Simulation summary

Mg3ZnO4 (R-3m) | PBEsol (remark: without LO-TO splitting) | highest zone-center phonon: 649 cm-1
Li2TaNbO6 (Imm2) | MS0 (remark: doubtful: it includes the strain energy of another functional's geometry) | formation energy: -2.71 eV/atom
CrSiTe3 (R-3), +2.4% uniaxial strain along [1-100], other dimensions held | r2SCAN+rVV10 | magnetic moment: 0.60 μB/atom [experiment: unstrained CrSiTe3 (R-3): saturation moment per atom 0.572 μB (single crystal, 2 K, SQUID magnetometry)]
L12 TiIr3 (Pm-3m) | PBEsol | volume: 14.1 Å³/atom [experiment: volume 14.21 Å³/atom (diffraction)]
ordered Ga0.5Al0.5N (Pmmn, No. 59) | HSEsol | calculated smallest direct gap: 3.741 eV
ordered In0.6Al0.4P0.4Sb0.6 (R3m, No. 160), -1.5% [1-100] uniaxial strain | HSE06 | volume: 28.6 Å³/atom
TaVCu6Zn4 (I4/mmm, No. 139), pressurized to 15 GPa | MACE-MPA-0 (machine-learned potential) | lowest optical phonon at the zone centre (negative if imaginary): 91.34 cm⁻¹
ordered ZrS0.5Se0.5Te (P3m1, No. 156) | r2SCAN+D3(BJ) | volume: 27.3 Å³/atom
Ti2AuC (R-3m, No. 166) | HSE06 | formation energy: -0.75 eV/atom
GaBAs2 (R3m, No. 160), pressurized to 7.5 GPa | PBEsol | volume: 16.8 Å³/atom
PtNiCuAl3 (P3m1, No. 156), -1.2% [1-100] uniaxial strain | EAM (force field) | energy relative to the unstrained cell: -1.513 meV/atom | uniaxial stress, positive in tension: 2.194 GPa
BeCd2S2Se (I-4m2) | PET-OMAD-S (machine-learned potential) | volume: 21.7 Å³/atom
GaTaSe4 (P2/c, No. 13) | HSE06 | electron effective mass: 0.85 m_e
BiSeO (I4/mmm, No. 139) | PBEsol | volume: 20.3 Å³/atom
InBSb2 (P-4m2, No. 115), -0.8% [001] uniaxial strain | TM | density of states within about 0.2 eV of the Fermi level: 0.121 states/eV per atom | energy relative to the unstrained cell: 0.376 meV/atom | uniaxial stress, positive in tension: -0.593 GPa
FeNi2MgN (P4/mmm, No. 123) | PBEsol+SOC | magnetic moment: 0.34 μB/atom